Computed values

We ran PET-OMAD-S+D3(BJ) (machine-learned potential) on monoclinic Li5 O5 V1 (C2/m, #12) and found that its mean atomic volume is 8.4 Å^3/atom.
We ran PBEsol on hexagonal Br1 F2 Rb1 (P6_3/mmc, #194) and found that its electron effective mass m* is 1.08 mₑ.
When monoclinic magnesium metagermanate (C2/m, #12) (at the lattice parameters of MgSiO3) is calculated with HSE06, the calculated E_g is 5.22 eV. When unstrained MgGeO3 (Pbca) is measured, the optical gap is 5.68 eV (polycrystal, 295 K, diffuse reflectance).
When cubic Hf1 In1 Li1 Pt1 (F-43m, #216) is calculated with r²SCAN+rVV10, the mean atomic volume is 16.8 Å^3/atom.